Relaxed structures from a DFT study of Ir on Be's site in BeO (P63mc)

They can include metastable forms and reference structures, such as a clean host or a free molecule. Learned potentials proposed many of the starting structures, and made any amorphous part.

A periodic cell (Be51IrO52, net moment 3 μB), relaxed in HSE06:
104
Lattice="6.7271 6.991 0 -2.6908 9.3213 0 4.0363 2.3303 8.741" pbc="T T T"
Ir 0.005 1.546 0.015
Be 0.009 6.2 0
Be 2.694 6.219 0.001
Be 1.334 8.533 0
Be 2.724 10.872 0.004
Be 1.332 13.168 0.004
Be 4.018 13.224 0.004
O 1.343 3.878 1.659
O 4.03 3.866 1.658
O 0 6.206 1.653
O 2.694 6.211 1.657
O 5.37 6.21 1.66
O -1.342 8.541 1.655
O 1.342 8.538 1.653
O 4.036 8.536 1.656
O 0.002 10.858 1.66
O 2.703 10.869 1.657
O 5.389 10.876 1.657
O 4.03 13.209 1.656
O 6.726 8.538 2.035
Be 2.687 3.093 2.193
Be 1.346 5.437 2.187
Be 4.029 5.421 2.193
Be 0.003 7.757 2.189
Be 2.686 7.763 2.189
Be 1.356 10.086 2.186
Be 4.047 10.091 2.19
Be 2.69 12.422 2.189
Be 5.38 12.431 2.188
Be 4.034 14.761 2.186
Be 5.346 7.744 2.274
Be -1.314 10.07 2.274
Be 6.726 10.131 2.275
O 2.688 3.096 3.847
O 1.346 5.438 3.827
O 4.033 5.421 3.845
O 0.002 7.756 3.837
O 2.685 7.767 3.833
O 1.353 10.086 3.826
O 4.045 10.087 3.837
O 2.69 12.421 3.841
O 5.382 12.427 3.832
O 4.039 14.758 3.829
O 5.348 7.745 3.9
O 8.103 7.737 3.899
O 6.723 10.131 3.901
Be 1.343 3.896 4.38
Be 4.034 3.872 4.375
Be 2.683 6.217 4.356
Be 5.385 6.2 4.379
Be 1.342 8.537 4.368
Be 4.024 8.536 4.393
Be 6.728 8.54 4.381
Be 0.013 10.855 4.379
Be 2.695 10.855 4.354
Be 5.372 10.882 4.393
Be 4.045 13.206 4.354
Be 6.729 13.199 4.368
Be 5.388 15.514 4.392
O 2.674 6.23 5.988
O 5.408 6.214 6.003
O 1.337 8.541 6.016
O 4.032 8.533 6.034
O 6.734 8.545 6.031
O 9.419 8.515 6.003
O 2.691 10.839 5.987
O 5.367 10.876 6.033
O 8.056 10.889 6.004
O 4.063 13.205 5.986
O 6.735 13.202 6.016
O 5.383 15.513 6.031
O 4.037 3.876 6.059
Be 2.627 3.064 6.507
Be 4.036 5.506 6.502
Be 1.342 10.091 6.546
Be 2.759 12.381 6.493
Be 8.079 12.43 6.546
Be 8.067 7.742 6.557
Be 2.677 7.777 6.557
Be 5.393 7.769 6.558
Be 4.036 10.079 6.561
Be 6.714 10.099 6.557
Be 5.4 12.427 6.557
Be 4.039 14.741 6.55
Be 6.729 14.75 6.56
O 4.036 5.793 8.084
O 9.104 9.911 8.088
O 3.006 12.239 8.077
O 6.717 5.406 8.205
O 8.037 7.695 8.211
O 2.652 7.823 8.209
O 5.415 7.804 8.21
O 4.057 10.042 8.209
O 6.674 10.098 8.208
O 5.456 12.424 8.21
O 8.098 12.426 8.202
O 6.729 14.751 8.212
O 8.06 17.101 8.202
Be 5.411 6.278 8.738
Be 9.355 8.476 8.74
Be 2.737 10.807 8.736
Be 7.996 10.86 8.737
Be 4.12 13.174 8.739
Be 9.396 13.284 8.739

A periodic cell (Be51IrO52, charge -1, net moment 2 μB), relaxed in HSE06 with forces of up to 0.19 eV/Å left:
104
Lattice="6.7271 6.991 0 -2.6908 9.3213 0 4.0363 2.3303 8.741" pbc="T T T"
Ir 0.017 1.543 0.314
O 4.029 3.866 1.648
O 0.001 6.206 1.65
O 1.341 8.536 1.649
O 1.345 3.891 1.667
O 2.692 6.213 1.651
O 5.363 6.202 1.666
O -1.334 8.531 1.665
O 4.022 8.535 1.666
O 0.015 10.855 1.668
O 2.706 10.867 1.651
O 5.383 10.889 1.668
O 4.03 13.211 1.65
Be 2.683 3.091 2.184
Be 1.349 5.439 2.179
Be 4.027 5.419 2.181
Be 0.002 7.753 2.183
Be 2.682 7.765 2.183
Be 1.36 10.087 2.178
Be 4.05 10.089 2.188
Be 2.69 12.422 2.176
Be 5.377 12.435 2.182
Be 4.033 14.765 2.181
Be 5.325 7.736 2.288
O 6.719 8.542 2.278
Be -1.299 10.061 2.286
Be 6.724 10.153 2.289
O 2.683 3.091 3.835
O 1.347 5.447 3.822
O 4.025 5.416 3.829
O 0.006 7.748 3.837
O 2.677 7.767 3.831
O 1.363 10.081 3.82
O 4.049 10.087 3.838
O 2.693 12.419 3.821
O 5.379 12.437 3.829
O 4.039 14.762 3.826
O 5.304 7.724 3.932
O 8.14 7.713 3.928
O 6.72 10.179 3.933
Be 6.726 8.541 4.328
Be 2.699 10.855 4.348
Be 4.041 13.212 4.347
Be 1.347 3.907 4.386
Be 4.03 3.869 4.358
Be 2.683 6.217 4.352
Be 5.374 6.191 4.384
Be 1.342 8.534 4.369
Be 4.011 8.535 4.407
Be 0.026 10.852 4.383
Be 5.369 10.896 4.405
Be 6.73 13.198 4.369
Be 5.396 15.507 4.4
O 4.039 3.876 5.996
O 2.671 6.227 5.975
O 5.411 6.205 5.996
O 1.339 8.534 6.016
O 4.026 8.537 6.044
O 6.734 8.546 6.02
O 2.689 10.836 5.97
O 5.361 10.881 6.043
O 8.063 10.897 5.999
O 4.061 13.212 5.969
O 6.729 13.2 6.016
O 5.388 15.511 6.036
O 6.742 17.837 5.996
Be 2.665 3.084 6.503
Be 4.037 5.465 6.495
Be 8.075 7.756 6.55
Be 1.347 10.091 6.543
Be 2.726 12.4 6.478
Be 8.079 12.429 6.545
Be 4.038 14.741 6.548
Be 2.681 7.762 6.564
Be 5.393 7.761 6.552
Be 4.026 10.089 6.569
Be 6.725 10.099 6.552
Be 5.384 12.431 6.563
Be 6.729 14.747 6.562
O 4.034 5.72 8.032
O 9.168 9.946 8.04
O 2.95 12.271 8.013
O 6.727 5.415 8.194
O 8.053 7.715 8.205
O 2.661 7.798 8.211
O 5.41 7.788 8.206
O 4.046 10.053 8.212
O 6.69 10.101 8.205
O 5.432 12.43 8.211
O 8.084 12.429 8.193
O 6.73 14.751 8.21
O 8.067 17.086 8.191
Be 5.375 6.22 8.717
Be 4.042 8.529 8.732
Be 6.733 8.547 8.731
Be 9.394 8.534 8.719
Be 2.705 10.868 8.718
Be 5.373 10.867 8.732
Be 8.064 10.857 8.72
Be 4.046 13.177 8.72
Be 6.75 13.197 8.738
Be 9.429 13.217 8.723
Be 5.37 15.511 8.733
Be 8.065 15.547 8.738

A periodic cell (Be51IrO52, charge -2, net moment 1 μB), relaxed in HSE06 with forces of up to 0.31 eV/Å left:
104
Lattice="6.7271 6.991 0 -2.6908 9.3213 0 4.0363 2.3303 8.741" pbc="T T T"
Be 1.329 3.841 0.026
Be -0.042 10.858 0.031
Be 2.699 10.858 0.002
Be 1.324 13.169 0.004
Be 4.02 13.224 0.014
Ir -0.013 1.874 0.561
O 5.304 6.112 1.643
O -1.291 8.461 1.643
O 1.475 4.052 1.71
O 0.015 6.218 1.66
O 2.712 6.259 1.664
O 1.348 8.543 1.664
O 4.021 8.54 1.679
O 0.049 10.841 1.7
O 2.714 10.865 1.661
O 5.343 10.985 1.665
O 1.349 13.156 1.663
O 4.022 13.225 1.667
Be 6.822 10.318 2.103
Be 2.692 3.088 2.202
Be 4.001 5.378 2.184
Be 1.385 5.518 2.208
Be 0.021 7.741 2.19
Be 2.686 7.788 2.193
Be 1.38 10.09 2.202
Be 4.071 10.098 2.192
Be 2.699 12.418 2.192
Be 5.369 12.481 2.197
Be 4.024 14.786 2.183
Be 5.244 7.597 2.284
O 6.697 7.999 2.321
Be -1.244 9.962 2.271
O 1.339 5.449 3.849
O 4.008 5.392 3.846
O 2.656 7.769 3.846
O 1.391 10.082 3.849
O 4.051 10.086 3.848
O 6.739 10.119 3.771
O 2.697 12.417 3.845
O 5.382 12.435 3.848
O 4.035 14.763 3.838
O 2.697 3.078 3.855
O 0.009 7.738 3.851
Be 6.72 8.462 3.923
O 5.527 17.01 3.943
O 5.213 7.689 3.951
Be 1.34 3.867 4.36
Be 4.026 3.855 4.393
Be 2.672 6.215 4.366
Be 5.359 6.182 4.404
Be 1.335 8.536 4.388
Be 3.989 8.534 4.429
Be 0.044 10.849 4.414
Be 2.714 10.861 4.381
Be 5.399 10.857 4.364
Be 4.038 13.207 4.376
Be 6.728 13.195 4.39
Be 5.401 15.505 4.419
O 4.027 3.869 6.029
O 2.655 6.228 5.976
O 5.408 6.19 6.004
O 1.331 8.535 6.033
O 2.692 10.852 6.012
O 5.378 10.866 6.014
O 8.051 10.877 5.984
O 4.041 13.195 6.007
O 6.717 13.197 6.031
O 5.382 15.496 6.048
O 6.749 17.833 6.022
O 4.01 8.54 6.058
O 6.728 8.535 6.055
Be 4.027 5.458 6.483
Be 8.045 7.763 6.548
Be 8.066 12.412 6.545
Be 2.653 3.07 6.562
Be 2.676 7.765 6.578
Be 5.41 7.766 6.556
Be 1.343 10.093 6.574
Be 4.038 10.089 6.573
Be 6.727 10.058 6.551
Be 2.693 12.412 6.573
Be 5.374 12.414 6.573
Be 4.031 14.736 6.573
Be 6.72 14.746 6.58
O 4.009 5.744 7.989
O 9.157 9.912 8.082
O 2.848 12.313 8.134
O 6.729 5.41 8.209
O 8.033 7.687 8.212
O 2.65 7.819 8.216
O 5.397 7.788 8.219
O 4.047 10.068 8.208
O 6.68 10.109 8.216
O 5.406 12.426 8.219
O 8.065 12.429 8.189
O 6.728 14.745 8.224
O 8.058 17.085 8.214
Be 4.049 8.533 8.732
Be 6.724 8.548 8.724
Be 9.363 8.516 8.72
Be 8.087 10.846 8.728
Be 2.698 10.865 8.734
Be 5.372 10.872 8.739
Be 9.407 13.231 8.713

A periodic cell (Be51IrO52, charge -3), relaxed in HSE06 with forces of up to 0.23 eV/Å left:
104
Lattice="6.7271 6.991 0 -2.6908 9.3213 0 4.0363 2.3303 8.741" pbc="T T T"
Be -1.296 8.387 0.028
Be -0.126 10.953 0.006
Be 5.271 10.987 0.03
O 2.699 6.227 1.64
O 5.383 6.226 1.646
O 1.337 8.538 1.649
O 2.696 10.875 1.647
O 1.36 3.909 1.685
O 4.055 3.894 1.656
O 0.003 6.191 1.659
O -1.343 8.504 1.681
O 4.024 8.552 1.651
O 0.031 10.867 1.684
O 5.347 10.897 1.685
O 4.03 13.219 1.657
O 6.693 8.532 1.985
Be 2.675 3.095 2.157
Be 1.356 5.434 2.175
Be 4.041 5.454 2.164
Be 0.003 7.751 2.184
Be 2.69 7.772 2.171
Be 5.369 7.771 2.218
Be -1.363 10.106 2.173
Be 1.346 10.095 2.171
Be 4.033 10.093 2.192
Be 6.724 10.085 2.18
Be 2.697 12.424 2.173
Be 5.377 12.434 2.196
Be 4.025 14.77 2.19
O 2.648 3.082 3.775
O 1.342 5.446 3.824
O 4.026 5.446 3.791
O 0.001 7.755 3.832
O 2.679 7.77 3.825
O 1.351 10.086 3.821
O 4.031 10.087 3.842
O 2.699 12.413 3.795
O 5.375 12.436 3.84
O 4.025 14.758 3.831
O 5.331 7.745 3.887
O 8.093 7.735 3.864
O 6.706 10.137 3.873
Be 3.999 3.865 4.266
Be 6.719 8.542 4.328
Be 1.33 3.89 4.359
Be 2.687 6.209 4.378
Be 5.362 6.203 4.39
Be 1.342 8.542 4.369
Be 4.019 8.532 4.397
Be -0.005 10.861 4.355
Be 2.682 10.871 4.383
Be 5.368 10.878 4.39
Be 4.021 13.205 4.377
Be 6.726 13.201 4.376
Be 5.38 15.53 4.379
O 3.933 3.833 5.789
O 2.651 6.223 5.981
O 5.404 6.212 6
O 1.332 8.541 6.003
O 4.024 8.524 6.03
O 6.73 8.547 6.005
O 9.41 8.517 5.979
O 2.672 10.837 5.986
O 5.351 10.872 6.029
O 8.028 10.894 5.983
O 4.051 13.213 5.988
O 6.717 13.21 6.009
O 5.391 15.53 6.002
Be 2.67 3.107 6.521
Be 8.076 7.765 6.548
Be 1.344 10.114 6.537
Be 8.082 12.433 6.541
Be 4.132 5.319 6.65
Be 2.678 7.746 6.567
Be 5.392 7.746 6.575
Be 4.006 10.088 6.578
Be 6.715 10.101 6.556
Be 5.362 12.431 6.583
Be 2.642 12.554 6.648
Be 4.026 14.741 6.588
Be 6.723 14.761 6.55
O 9.147 9.972 8.079
O 3.114 12.012 8.147
O 6.919 5.518 8.177
O 3.887 5.991 8.153
O 5.463 7.789 8.195
O 8.093 7.755 8.198
O 2.61 7.878 8.211
O 4.094 9.954 8.216
O 6.685 10.113 8.2
O 5.465 12.428 8.196
O 8.058 12.448 8.195
O 6.765 14.768 8.202
O 8.053 17.095 8.193
Ir 4.447 4.105 8.459
Be 5.402 6.06 8.739
Be 4.08 8.457 8.722
Be 6.747 8.554 8.71
Be 9.414 8.592 8.709
Be 5.361 10.88 8.715
Be 8.062 10.873 8.707
Be 6.725 13.204 8.723
Be 5.451 15.569 8.737
Be 8.047 15.582 8.736

A periodic cell (Be51IrO52, charge -4, net moment 1 μB), relaxed in HSE06 with forces of up to 0.19 eV/Å left:
104
Lattice="6.7271 6.991 0 -2.6908 9.3213 0 4.0363 2.3303 8.741" pbc="T T T"
Ir 0.035 1.67 0.033
Be 1.322 3.824 0.005
Be 1.34 13.169 0.003
Be 5.434 10.533 0.099
Be -0.406 11.018 0.096
O 5.375 6.223 1.625
O -1.336 8.54 1.633
O 1.377 3.942 1.688
O 4.041 3.884 1.665
O -0.002 6.222 1.668
O 2.7 6.236 1.662
O 1.334 8.552 1.663
O 3.992 8.563 1.65
O 0.032 10.895 1.695
O 2.707 10.883 1.664
O 5.355 10.918 1.699
O 4.029 13.232 1.66
Be 5.492 7.898 1.79
Be 6.74 9.939 1.794
Be -1.444 10.188 1.928
Be 2.671 3.117 2.213
Be 1.342 5.45 2.192
Be 4.044 5.464 2.178
Be -0.007 7.782 2.184
Be 2.694 7.783 2.188
Be 1.344 10.105 2.17
Be 4.059 10.096 2.213
Be 2.699 12.433 2.176
Be 5.387 12.433 2.188
Be 4.034 14.804 2.174
O 6.704 8.545 2.522
O 2.686 3.104 3.845
O 4.029 5.427 3.82
O 1.349 5.464 3.833
O 0.004 7.753 3.838
O 2.669 7.783 3.835
O 1.369 10.09 3.82
O 2.701 12.425 3.818
O 5.375 12.452 3.84
O 4.041 14.772 3.814
O 4.044 10.094 3.852
O 8.165 7.704 4.023
O 5.28 7.725 4.074
Be 6.71 8.552 4.101
O 6.72 10.199 4.093
Be 4.028 3.877 4.343
Be 2.684 6.234 4.345
Be 2.702 10.85 4.345
Be 4.05 13.229 4.349
Be 1.318 3.899 4.401
Be 5.385 6.238 4.387
Be 1.337 8.544 4.367
Be 4.037 8.529 4.43
Be 0 10.845 4.385
Be 5.395 10.883 4.423
Be 6.727 13.202 4.373
Be 5.396 15.545 4.403
O 4.048 3.872 5.949
O 2.665 6.239 5.953
O 5.433 6.18 6.003
O 1.33 8.535 6.011
O 2.684 10.823 5.954
O 8.091 10.92 6.029
O 4.065 13.218 5.964
O 6.731 13.206 6.014
O 6.763 17.843 6.009
O 4.012 8.548 6.079
O 6.745 8.544 6.144
O 5.336 10.892 6.076
O 5.397 15.494 6.053
Be 2.663 3.082 6.52
Be 4.047 5.482 6.468
Be 8.063 7.763 6.549
Be 1.347 10.089 6.541
Be 2.741 12.387 6.472
Be 8.085 12.441 6.549
Be 2.689 7.769 6.614
Be 5.414 7.767 6.567
Be 4.03 10.087 6.598
Be 6.725 10.087 6.552
Be 5.378 12.426 6.619
Be 4.048 14.741 6.558
Be 6.729 14.745 6.572
O 4.021 5.903 7.946
O 9.083 9.871 8.029
O 3.044 12.161 7.962
O 6.752 5.452 8.184
O 8.06 7.683 8.226
O 5.419 7.8 8.239
O 2.648 7.877 8.207
O 4.067 10.033 8.233
O 6.68 10.106 8.228
O 5.498 12.408 8.205
O 8.065 12.43 8.178
O 6.738 14.752 8.22
O 8.061 17.085 8.18
Be 4.034 8.507 8.73
Be 9.39 8.507 8.701
Be 6.729 8.551 8.718
Be 2.718 10.838 8.703
Be 5.378 10.9 8.725
Be 8.069 10.866 8.708
Be 6.739 13.189 8.737
Be 8.082 15.543 8.739

A periodic cell (Be51IrO52, charge -5), relaxed in HSE06 with forces of up to 0.28 eV/Å left:
104
Lattice="6.7271 6.991 0 -2.6908 9.3213 0 4.0363 2.3303 8.741" pbc="T T T"
Ir 0.049 1.586 0.012
Be 2.722 10.858 0.002
Be 1.335 13.174 0.006
Be 4.045 13.231 -0.001
Be 5.483 10.386 0.116
Be -0.439 11.036 0.105
O 1.373 3.928 1.686
O 4.036 3.871 1.67
O -0.001 6.213 1.669
O 2.699 6.228 1.666
O 5.368 6.192 1.652
Be 5.586 7.899 1.716
O -1.325 8.507 1.66
O 1.338 8.546 1.669
O 4.001 8.55 1.652
O 0.027 10.884 1.69
O 2.709 10.875 1.669
O 5.365 10.893 1.691
O 4.028 13.218 1.665
Be 1.142 0.865 1.767
Be 6.757 9.882 1.766
Be 2.66 3.096 2.21
Be 1.338 5.437 2.177
Be 4.044 5.456 2.179
Be -0.007 7.774 2.188
Be 2.705 7.78 2.185
Be 1.33 10.099 2.164
Be 4.071 10.079 2.211
Be 2.697 12.425 2.175
Be 5.392 12.41 2.168
Be 4.038 14.796 2.18
O 6.724 8.544 2.58
O 2.681 3.102 3.847
O 4.025 5.428 3.822
O 1.344 5.461 3.82
O 0.007 7.749 3.847
O 2.671 7.787 3.831
O 1.363 10.089 3.817
O 2.698 12.424 3.82
O 5.378 12.445 3.832
O 4.044 14.77 3.82
O 4.044 10.092 3.852
O 5.283 7.729 4.115
O 8.152 7.703 4.118
Be 6.718 8.546 4.124
O 6.714 10.201 4.131
Be 4.022 3.881 4.34
Be 2.675 6.238 4.333
Be 2.699 10.844 4.339
Be 4.058 13.231 4.337
Be 1.31 3.9 4.4
Be 5.392 6.245 4.388
Be 1.336 8.544 4.37
Be 4.043 8.529 4.439
Be -0.009 10.84 4.392
Be 5.392 10.88 4.431
Be 6.727 13.198 4.372
Be 5.396 15.545 4.42
O 4.05 3.89 5.945
O 2.648 6.253 5.926
O 2.681 10.828 5.944
O 4.077 13.227 5.941
O 5.447 6.178 5.999
O 1.326 8.541 6.009
O 8.094 10.935 6.021
O 6.732 13.205 6.015
O 6.779 17.857 6.014
O 4.01 8.563 6.086
O 5.328 10.897 6.084
O 5.401 15.484 6.077
O 6.745 8.551 6.176
Be 2.754 12.398 6.443
Be 2.661 3.091 6.508
Be 4.039 5.52 6.457
Be 1.348 10.095 6.546
Be 2.697 7.777 6.632
Be 5.412 7.771 6.583
Be 8.07 7.771 6.556
Be 4.022 10.099 6.623
Be 6.724 10.091 6.558
Be 5.378 12.427 6.628
Be 8.092 12.448 6.552
Be 4.05 14.739 6.565
Be 6.733 14.745 6.58
O 3.98 5.99 7.888
O 3.1 12.186 7.907
O 9.048 9.882 7.994
O 6.743 5.453 8.187
O 8.071 7.686 8.239
O 5.42 7.815 8.249
O 2.641 7.95 8.195
O 4.061 10.056 8.248
O 6.67 10.112 8.238
O 5.532 12.403 8.202
O 8.079 12.425 8.182
O 6.74 14.752 8.225
O 8.051 17.096 8.175
Be 5.306 6.12 8.729
Be 4.026 8.524 8.724
Be 6.736 8.55 8.714
Be 9.43 8.561 8.726
Be 2.657 10.921 8.725
Be 5.368 10.906 8.728
Be 8.059 10.861 8.713

A periodic cell (Be51IrO52, net moment 1 μB), relaxed in HSE06 with forces of up to 0.30 eV/Å left:
104
Lattice="6.7271 6.991 0 -2.6908 9.3213 0 4.0363 2.3303 8.741" pbc="T T T"
Be 1.451 3.99 0.032
Be 5.321 6.062 0.034
Be 0.024 6.211 0.004
Be 2.72 6.232 0.011
Be -1.321 8.488 0.004
Be 1.325 8.539 0.004
Be 3.963 8.505 0.013
Be 0.057 10.85 0.009
Be 2.726 10.863 0.01
Be 5.391 10.969 0.014
Be 1.343 13.138 0.015
Be 4.026 13.209 0.011
O 1.37 3.893 1.677
O 4.038 3.859 1.679
O 0.006 6.208 1.661
O 2.707 6.213 1.674
O 5.37 6.182 1.678
O -1.352 8.532 1.653
O 1.338 8.539 1.659
O 4.022 8.537 1.656
O 6.69 8.559 1.724
O 0.001 10.868 1.664
O 2.701 10.87 1.666
O 5.385 10.89 1.657
O 4.03 13.198 1.669
Be 2.694 3.094 2.205
Be 1.353 5.444 2.2
Be 4.031 5.415 2.21
Be -0.002 7.763 2.189
Be 2.684 7.765 2.196
Be 5.359 7.752 2.195
Be -1.352 10.088 2.173
Be 1.348 10.087 2.188
Be 4.045 10.093 2.186
Be 6.729 10.117 2.196
Be 2.692 12.418 2.205
Be 5.386 12.434 2.195
Be 4.036 14.749 2.193
O 1.348 5.437 3.845
O 0.001 7.76 3.838
O 2.691 7.765 3.841
O 5.376 7.761 3.84
O 8.066 7.757 3.826
O 1.347 10.085 3.83
O 4.041 10.091 3.836
O 6.727 10.101 3.842
O 5.383 12.425 3.841
O 4.041 14.751 3.835
O 2.696 3.1 3.875
O 4.035 5.416 3.879
O 2.677 12.427 3.878
Be 1.333 3.886 4.374
Be 4.026 3.877 4.378
Be 2.683 6.219 4.375
Be 5.4 6.216 4.366
Be 1.343 8.536 4.371
Be 4.038 8.538 4.377
Be 6.729 8.542 4.37
Be -0.004 10.844 4.359
Be 2.689 10.853 4.371
Be 5.379 10.873 4.376
Be 4.046 13.204 4.374
Be 6.728 13.202 4.376
Be 5.384 15.526 4.367
O 2.685 6.237 6.011
O 5.424 6.234 5.994
O 1.341 8.537 6.016
O 4.045 8.534 6.026
O 6.744 8.548 6.021
O 2.686 10.842 6.005
O 5.37 10.872 6.023
O 8.047 10.874 6.011
O 4.056 13.202 6.006
O 6.74 13.196 6.023
O 5.387 15.509 6.013
O 6.716 17.812 5.988
O 4.007 3.891 6.243
Be 4.063 5.601 6.55
Be 9.279 9.985 6.547
Be 8.062 7.718 6.567
Be 2.682 7.79 6.565
Be 5.41 7.79 6.57
Be 1.338 10.081 6.556
Be 4.038 10.079 6.567
Be 6.702 10.098 6.565
Be 2.786 12.362 6.564
Be 5.404 12.423 6.568
Be 8.086 12.424 6.56
Be 4.048 14.744 6.558
Be 6.733 14.744 6.56
O 4.141 5.925 8.138
O 9.034 9.754 8.136
O 2.992 12.242 8.138
O 6.737 5.406 8.207
O 8.026 7.639 8.217
O 2.661 7.832 8.211
O 5.453 7.851 8.216
O 4.052 10.049 8.21
O 6.667 10.111 8.21
O 5.453 12.424 8.215
O 8.113 12.419 8.206
O 6.74 14.735 8.215
O 8.058 17.07 8.205
Ir 3.877 3.976 8.427

A periodic cell (Be51IrO52, charge +3), relaxed in DD-RSH-CAM:
104
Lattice="6.7271 6.991 0 -2.6908 9.3213 0 4.0363 2.3303 8.741" pbc="T T T"
Be 0.012 6.207 0.013
Be 2.686 6.235 0.009
Be 1.328 8.534 0.014
Be 2.699 10.885 0.006
Be 1.353 13.19 0.007
Be 4.022 13.205 0.006
Be 1.473 4.007 0.066
Be 5.333 6.046 0.067
Be -1.306 8.366 0.072
Be 3.86 8.599 0.074
Be 0.173 10.911 0.067
Be 5.258 11.005 0.072
O 2.699 10.871 1.649
O 4.038 13.21 1.649
O 1.347 3.888 1.657
O 4.031 3.879 1.688
O 0.002 6.214 1.653
O 2.688 6.223 1.653
O 5.374 6.211 1.658
O -1.346 8.534 1.659
O 1.34 8.544 1.654
O 4.027 8.549 1.661
O 6.725 8.546 1.694
O 0.004 10.87 1.657
O 5.377 10.884 1.659
Be 2.667 3.091 2.178
Be 1.341 5.462 2.201
Be 4.016 5.464 2.168
Be 5.332 7.749 2.234
Be 0.015 7.756 2.211
Be 2.669 7.77 2.207
Be -1.304 10.061 2.234
Be 1.364 10.081 2.201
Be 4.032 10.102 2.215
Be 6.718 10.155 2.235
Be 2.724 12.409 2.155
Be 5.389 12.449 2.207
Be 4.039 14.749 2.209
O 2.692 3.106 3.838
O 1.342 5.442 3.832
O 4.034 5.436 3.837
O 0.001 7.767 3.844
O 2.688 7.768 3.838
O 5.379 7.766 3.838
O 8.075 7.763 3.839
O 1.347 10.092 3.831
O 4.036 10.096 3.839
O 6.726 10.103 3.838
O 2.692 12.427 3.834
O 5.383 12.432 3.838
O 4.039 14.759 3.833
Be 4.04 3.882 3.949
Be 2.689 10.847 4.349
Be 4.059 13.216 4.349
Be 1.325 3.906 4.353
Be 2.665 6.23 4.35
Be 5.406 6.22 4.353
Be 1.342 8.54 4.373
Be 4.029 8.545 4.376
Be 6.728 8.547 4.375
Be 0.006 10.847 4.353
Be 5.372 10.881 4.374
Be 6.724 13.212 4.373
Be 5.388 15.526 4.376
O 2.682 6.226 6.001
O 5.395 6.222 6.001
O 4.038 8.539 6.024
O 6.731 8.549 6.022
O 9.41 8.531 6.002
O 1.34 8.553 6.029
O 2.69 10.861 6.001
O 5.374 10.876 6.023
O 8.058 10.881 6
O 4.049 13.207 6.003
O 6.735 13.206 6.028
O 5.377 15.529 6.028
Be 2.582 3.046 6.417
O 4.034 3.886 6.443
Be 4.036 5.564 6.417
Be 2.796 12.366 6.416
Be 8.054 7.746 6.543
Be 2.68 7.793 6.542
Be 5.391 7.79 6.542
Be 1.341 10.089 6.533
Be 4.048 10.078 6.542
Be 6.701 10.099 6.542
Be 5.409 12.424 6.541
Be 8.066 12.438 6.534
Be 4.048 14.759 6.534
Be 6.727 14.758 6.55
O 6.716 5.42 8.227
O 4.04 5.66 8.176
O 8.053 7.736 8.219
O 2.673 7.798 8.211
O 5.399 7.787 8.209
O 9.217 9.985 8.174
O 4.041 10.073 8.209
O 6.7 10.103 8.208
O 2.884 12.32 8.176
O 5.417 12.425 8.21
O 8.097 12.422 8.219
O 6.725 14.759 8.22
O 8.064 17.112 8.22
Ir 4.03 3.883 8.468

A periodic cell (Be51IrO52, charge +2, net moment 1 μB), relaxed in DD-RSH-CAM with forces of up to 0.21 eV/Å left:
104
Lattice="6.7271 6.991 0 -2.6908 9.3213 0 4.0363 2.3303 8.741" pbc="T T T"
Be 1.455 4.013 0.041
Be 5.318 6.057 0.042
Be 0.017 6.23 0.006
Be 2.692 6.231 0.002
Be -1.327 8.435 0.044
Be 1.324 8.54 0.009
Be 3.897 8.526 0.045
Be 0.111 10.891 0.039
Be 2.713 10.87 0.006
Be 5.343 11.014 0.045
Be 1.349 13.166 0.003
Be 4.029 13.212 0.002
O 2.706 10.865 1.645
O 1.357 3.896 1.66
O 4.037 3.87 1.682
O 0.005 6.218 1.653
O 2.695 6.222 1.653
O 5.374 6.201 1.661
O -1.351 8.539 1.657
O 1.339 8.544 1.654
O 4.031 8.539 1.654
O 6.709 8.555 1.722
O 0.002 10.869 1.654
O 5.39 10.889 1.655
O 4.039 13.207 1.651
Be 2.672 3.09 2.169
Be 1.347 5.458 2.197
Be 4.024 5.454 2.166
Be 5.345 7.748 2.231
Be 0.007 7.762 2.201
Be 2.675 7.768 2.201
Be -1.323 10.073 2.219
Be 1.359 10.084 2.191
Be 4.043 10.097 2.198
Be 6.728 10.143 2.23
Be 2.721 12.409 2.154
Be 5.39 12.448 2.201
Be 4.036 14.75 2.2
O 2.693 3.105 3.837
O 1.347 5.442 3.836
O 4.035 5.43 3.838
O 0.002 7.765 3.841
O 2.691 7.769 3.836
O 5.376 7.764 3.843
O 8.074 7.76 3.837
O 1.349 10.093 3.827
O 4.037 10.098 3.834
O 6.728 10.109 3.844
O 2.688 12.427 3.834
O 5.383 12.432 3.84
O 4.04 14.754 3.833
Be 4.036 3.881 4.007
Be 1.332 3.9 4.362
Be 2.675 6.228 4.359
Be 5.405 6.219 4.359
Be 1.343 8.54 4.369
Be 4.032 8.547 4.375
Be 6.729 8.547 4.37
Be 0.005 10.846 4.354
Be 2.688 10.855 4.356
Be 5.374 10.881 4.374
Be 4.052 13.213 4.36
Be 6.729 13.208 4.375
Be 5.387 15.524 4.373
O 2.69 6.236 6.005
O 5.406 6.232 5.994
O 1.342 8.55 6.021
O 4.039 8.549 6.023
O 9.407 8.514 5.99
O 6.735 8.55 6.016
O 2.682 10.872 6.007
O 5.371 10.878 6.021
O 8.056 10.875 6.004
O 4.039 13.204 6.011
O 6.742 13.198 6.032
O 5.382 15.517 6.022
O 3.998 3.902 6.442
Be 4.053 5.588 6.482
Be 8.055 7.732 6.547
Be 2.682 7.8 6.544
Be 5.398 7.798 6.546
Be 9.291 10.008 6.481
Be 1.337 10.088 6.541
Be 4.039 10.091 6.548
Be 6.699 10.099 6.542
Be 2.769 12.381 6.49
Be 5.404 12.425 6.548
Be 8.088 12.427 6.538
Be 4.046 14.756 6.544
Be 6.734 14.751 6.552
O 6.726 5.42 8.218
O 4.118 5.788 8.16
O 8.038 7.69 8.214
O 2.676 7.821 8.206
O 5.416 7.827 8.206
O 9.144 9.854 8.158
O 4.032 10.092 8.207
O 6.679 10.107 8.203
O 2.849 12.338 8.189
O 5.419 12.427 8.21
O 8.158 12.388 8.216
O 6.739 14.741 8.217
O 8.059 17.095 8.212
Ir 3.936 3.935 8.484
